First-principles data

When tetragonal MnN2Pd (space group I-42d, tetragonal) (-2.4% [100] uniaxial strain) is calculated with DFT-PBEsol, the average volume per atom is 11 Å^3/atom. When CH6BF4N3 (space group R3m) (at 4 GPa) is calculated with PET-OMat-S+D3(BJ) (machine-learned potential), the average volume per atom is 8 Å^3/atom. Measurements on CH6BF4N3 (R3m) at ambient pressure find a volume of 9.73 Å³/atom (diffraction). When cubic Fe2MnSi (space group Fm-3m, cubic) (-1.5% biaxial strain parallel to (001)) is calculated with DFT-HSE06, the mean density of states in a window of roughly ±0.2 eV centred on EF is 0.547 states/eV per atom, the spin polarization ratio near the Fermi energy is -44.71 % and the max. atomic spin moment ms is 3.098 μ_B. When monoclinic MoS6Sr3 (space group P21/c, monoclinic) is calculated with DFT-r2SCAN, the calculated Eg is 0.3 eV.